First-principles data

As measured, La2Si2O7 (P-1) has a volume of 13.17 Å³/atom (diffraction). We ran r2SCAN on La2Si2O7 in C2/m and found that its volume per atom is 14.7 Å³ per atom.
Experiment gives ScPtSn (P-62c) a volume of 19.13 Å³/atom (diffraction). We ran r2SCAN on ScPtSn intermetallic in P6$_{3}$mc and found that its volume per atom is 20.2 Å³ per atom.
Measurements on CoS2 (Pa-3) find a volume of 14.16 Å³/atom (295 K, diffraction). When pyrite CoS$_{2}$ is calculated with PBEsol, the volume per atom is 13.1 Å³ per atom.
When CoSBr in C2/m is calculated with r2SCAN+rVV10, the volume per atom is 19.3 Å³ per atom.
We ran EAM (force field) on FeCu$_{2}$Pt$_{2}$Pd$_{4}$ intermetallic in Imm2 and found that its volume per atom is 13.6 Å³ per atom.
When Y$_{2}$GaSi$_{2}$ (yttrium gallium silicide) in Immm is calculated with PBEsol, the volume per atom is 19.8 Å³ per atom.
When MoW$_{3}$Pt$_{8}$ intermetallic in C2/m is calculated with EAM (force field), the volume per atom is 15.9 Å³ per atom.
We ran PET-OMat-S (machine-learned potential) on Mn$_{4}$Co$_{5}$Ni intermetallic in P4/mmm and found that its volume per atom is 11.5 Å³ per atom.
We ran r2SCAN on Cu3Al in P63/mmc and found that its volume per atom is 12.1 Å³ per atom.
Experimentally, LiCdBO3 (P-1) has a volume of 10.99 Å³/atom (diffraction). We ran r2SCAN on LiCdBO$_{3}$ in P$\bar{1}$ and found that its volume per atom is 11.0 Å³ per atom.
We ran Stillinger-Weber (force field) on Zn5S2SeTe2 in Cm and found that its volume per atom is 23.9 Å³ per atom.
We ran PET-OMAD-S (machine-learned potential) on Nb2ZrVB3 in Cm and found that its volume per atom is 13.4 Å³ per atom.